{"formula": "AuCu3-type ThSn3", "sg": "Pm-3m", "case": "-1% biaxial strain in the (001) plane", "xc": "PET-MAD-S 1.6 (machine-learned potential)", "remark": "without LO-TO splitting", "highest zone-center phonon [cm-1]": 140}
{"formula": "trigonal magnesium tin nitride", "sg": "P3m1", "xc": "PET-OMat-S+D3(BJ) (machine-learned potential)", "remark": "without LO-TO splitting", "highest zone-center phonon [cm-1]": 646}
{"formula": "nickeline (NiAs)", "sg": "P63/mmc", "xc": "PBEsol", "remark": "without LO-TO splitting", "highest zone-center phonon [cm-1]": 298}
{"formula": "cubic CuAg", "sg": "Pm3̄m", "xc": "AM05", "remark": "without LO-TO splitting", "highest zone-center phonon [cm-1]": 201}
{"formula": "tetragonal ordered Si₀.₅Ge₀.₅", "sg": "I4̄m2", "case": "-2.4% (001) biaxial strain", "xc": "Tersoff (force field)", "remark": "without LO-TO splitting", "highest zone-center phonon [cm-1]": 525, "lab value": "Si0.5Ge0.5 (diamond-type random alloy, Fd-3m): highest zone-centre phonon 490 cm⁻¹ (film, 300 K, Raman scattering)"}
{"formula": "rhombohedral AuInAsCl", "sg": "R3m", "xc": "MACE-MPA-0 (machine-learned potential)", "remark": "without LO-TO splitting", "highest zone-center phonon [cm-1]": 227}
{"formula": "tetragonal Li₂Mg₃As₂Se", "sg": "P4/mmm", "xc": "PET-OMAD-S (machine-learned potential)", "remark": "without LO-TO splitting", "highest zone-center phonon [cm-1]": 398}
{"formula": "Hf2ZrS6", "sg": "Immm", "xc": "MACE-MPA-0 (machine-learned potential)", "remark": "without LO-TO splitting", "highest zone-center phonon [cm-1]": 267}
{"formula": "cubic KCaZrBiO₆", "sg": "F4̄3m", "xc": "SevenNet-l3i5 (machine-learned potential)", "remark": "without LO-TO splitting", "highest zone-center phonon [cm-1]": 790}
{"formula": "Sc2AlN3", "sg": "Immm", "xc": "CHGNet 0.3.0+D3(BJ) (machine-learned potential)", "remark": "without LO-TO splitting", "highest zone-center phonon [cm-1]": 543}
{"formula": "CrRh3", "sg": "Pm-3m", "xc": "PBEsol", "remark": "without LO-TO splitting", "highest zone-center phonon [cm-1]": 236}
{"formula": "CdZnO2", "sg": "R3m", "case": "+1% biaxial strain in the (0001) plane", "xc": "PBE", "remark": "without LO-TO splitting", "highest zone-center phonon [cm-1]": 506}
{"formula": "rhombohedral NaBiPI", "sg": "R3m", "xc": "PET-OMat-S (machine-learned potential)", "remark": "without LO-TO splitting", "highest zone-center phonon [cm-1]": 262}
{"formula": "tetragonal Ag₄AsI", "sg": "I4/mmm", "xc": "LDA", "remark": "without LO-TO splitting", "highest zone-center phonon [cm-1]": 221}
{"formula": "GeSi2", "sg": "C2/m", "case": "+1.2% uniaxial strain along [100]", "xc": "PBEsol", "remark": "without LO-TO splitting", "highest zone-center phonon [cm-1]": 492}
{"formula": "CaF2", "sg": "Fm-3m", "case": "+1% biaxial strain in the (111) plane", "xc": "r2SCAN", "remark": "without LO-TO splitting", "highest zone-center phonon [cm-1]": 324, "lab value": "unstrained CaF2 (fluorite, Fm-3m): highest zone-centre phonon 323 cm⁻¹ (single crystal, 300 K, Raman spectroscopy)"}
{"formula": "rock-salt titanium nitride", "case": "uniaxially strained by -3.6% along [111]", "xc": "SevenNet-0 (machine-learned potential)", "remark": "without LO-TO splitting", "highest zone-center phonon [cm-1]": 521}
{"formula": "magnesite (MgCO3)", "sg": "R-3c", "case": "+3% biaxial strain in the (0001) plane", "xc": "PBE", "remark": "without LO-TO splitting", "highest zone-center phonon [cm-1]": 1388, "lab value": "unstrained MgCO3 (R-3c): highest zone-centre phonon 1446 cm⁻¹ (single crystal, Raman)"}
{"formula": "tetragonal LuSiGeNbO₈", "sg": "I4̄m2", "case": "at a pressure of 8 GPa", "xc": "PBE", "remark": "without LO-TO splitting", "highest zone-center phonon [cm-1]": 1047}
{"formula": "GaAl5P5N", "sg": "Cm", "xc": "GFN1-xTB (tight binding)", "remark": "without LO-TO splitting", "highest zone-center phonon [cm-1]": 428}
{"formula": "orthorhombic Cs₂In₂Br₃Cl₃", "sg": "Fmm2", "xc": "SevenNet-0 (machine-learned potential)", "remark": "without LO-TO splitting", "highest zone-center phonon [cm-1]": 223}
{"formula": "cubic HfCo₂", "sg": "Fd3̄m", "xc": "r2SCAN", "remark": "doubtful; without LO-TO splitting", "highest zone-center phonon [cm-1]": 345}
{"formula": "AuInCr4Te8", "sg": "F-43m", "xc": "MACE-MPA-0 (machine-learned potential)", "remark": "without LO-TO splitting", "highest zone-center phonon [cm-1]": 241}
{"formula": "cubic In₂AgZn", "sg": "Fm3̄m", "xc": "rev-vdW-DF2", "remark": "without LO-TO splitting", "highest zone-center phonon [cm-1]": 86}
{"formula": "cubic SrCaRu₂O₆", "sg": "Fm3̄m", "xc": "PET-OMat-S (machine-learned potential)", "remark": "without LO-TO splitting", "highest zone-center phonon [cm-1]": 705}
{"formula": "tetragonal CoNiSi₂", "sg": "P4/mmm", "case": "-3.6% (100) biaxial strain", "xc": "PBE", "remark": "without LO-TO splitting", "highest zone-center phonon [cm-1]": 386}
{"formula": "wurtzite gallium antimonide", "case": "+3.38% [11̄00]/[112̄0] shear strain", "xc": "LDA", "remark": "without LO-TO splitting", "highest zone-center phonon [cm-1]": 229, "lab value": "GaSb (F-43m): highest zone-centre phonon 226 cm⁻¹ (by Raman scattering, on a bulk sample)"}
{"formula": "monoclinic Co₂Ni₂VSi₃", "sg": "Pm", "xc": "SevenNet-l3i5 (machine-learned potential)", "remark": "without LO-TO splitting", "highest zone-center phonon [cm-1]": 417}
{"formula": "Na3OI", "sg": "Pm-3m", "case": "-2.4% biaxial strain in the (001) plane", "xc": "PBE", "remark": "without LO-TO splitting", "highest zone-center phonon [cm-1]": 346}
{"formula": "B2 cobalt aluminide", "sg": "Pm3̄m", "case": "uniaxially strained by +2.25% along [001]", "xc": "MEAM (force field)", "remark": "without LO-TO splitting", "highest zone-center phonon [cm-1]": 303}
{"formula": "orthorhombic ordered In₀.₂₅Al₀.₇₅", "sg": "Cmmm", "xc": "PBEsol", "remark": "without LO-TO splitting", "highest zone-center phonon [cm-1]": 262}
{"formula": "sulvanite-type copper tantalum sulfide", "xc": "PBEsol", "remark": "without LO-TO splitting", "highest zone-center phonon [cm-1]": 415, "lab value": "Cu3TaS4 (P-43m): highest zone-centre phonon 413 cm⁻¹ (nanostructure, Raman)"}